Calculated properties

Formula  Space group  System  Theory  Remark  Static permittivity  lab value
wurtzite magnesium oxide  -  sheared by +4.5% between the [112̄0] and [11̄00] axes  DFT-PBEsol  -  6.1  unstrained MgO (periclase, Fm-3m): static permittivity = 9.65 (at 1 MHz)
Cs1 Cu1 O2  No. 63  -  DFT-PBEsol  doubtful  7.2  -
ordered Mg₀.₅Zn₀.₅O  No. 160  -  DFT-PBEsol  -  7.7  -
ordered Sn₀.₅Si₀.₅O₂  No. 65  -2% equibiaxial strain in (001)  DFT-r2SCAN  -  12.9  -
ordered Mg₀.₅Cd₀.₅S₀.₅Te₀.₅  No. 160  +1% equibiaxial strain in (112̄0)  DFT-PBE  doubtful  9.9  -
ordered Cd₀.₅Zn₀.₅S  No. 156  -3% equibiaxial strain in (0001)  DFT-r2SCAN  -  8.7  -
C1 Ca1 F1 K1 O3  No. 187  with the lattice vectors of KSrCO₃F  DFT-r2SCAN  -  11.0  -
In1 N4 Sc2 Y1  No. 119  -  DFT-PBEsol  doubtful  71.3  -
cubic RbCdF3  Pm-3m  -  DFT (LDA)  -  19.4  -
ordered ZnS₀.₇₅Se₀.₂₅  No. 156  -  DFT-PBEsol  -  9.3  -
Ca1 F1 N1 Sr1  No. 160  ε_biax = +1% in the (0001) plane, all other strains zero  DFT-PBEsol  -  23.2  -
SiS2-type beryllium bromide  -  +1.5% [001] uniaxial strain  PBE+D3(BJ)  -  4.1  -
ordered W₀.₅Mo₀.₅S₂  No. 187  +3% equibiaxial strain in (0001)  PBE+D3(BJ)  doubtful  12.8  -
GaAlBN3  P3m1  -  DFT-r2SCAN  -  11.6  -
ordered Sc₀.₅In₀.₅N  No. 166  -  DFT-PBEsol  -  42.6  -
ordered Ga₀.₂₅Al₀.₇₅N  No. 6  ε_biax = +2% in the (010) plane, all other strains zero  DFT-PBEsol  -  9.6  -
rock-salt sodium bromide  -  -1.2% equibiaxial strain in (001)  DFT-PBE  -  6.8  unstrained NaBr (Fm-3m): static permittivity = 5.99 (at 2 MHz)
4H-silicon carbide  No. 186  +0.5% [0001] uniaxial strain  DFT-PBEsol  -  10.6  unstrained SiC (4H, P63mc): static permittivity = 9.7 (300 K)
zinc-blende boron nitride  -  -  PBE+D4  -  6.9  static permittivity = 7.1 (300 K, infrared reflectivity)
Li6MoO6  R-3  -  DFT-PBE  -  16.7  -
Au1 K1 O6 Se1  No. 149  -  DFT-PBE  -  8.5  -
cubic K2SiF6  Fm-3m  +3% biaxial strain in the (001) plane, other dimensions held  DFT-r2SCAN  -  6.0  -
Ba2TiSnO6  Fm-3m  on the lattice of Ba2ZrSnO6  DFT-PBE  -  115.2  -
ordered CuIn₀.₅Al₀.₅O₂  No. 164  -  DFT-PBE  doubtful  9.9  -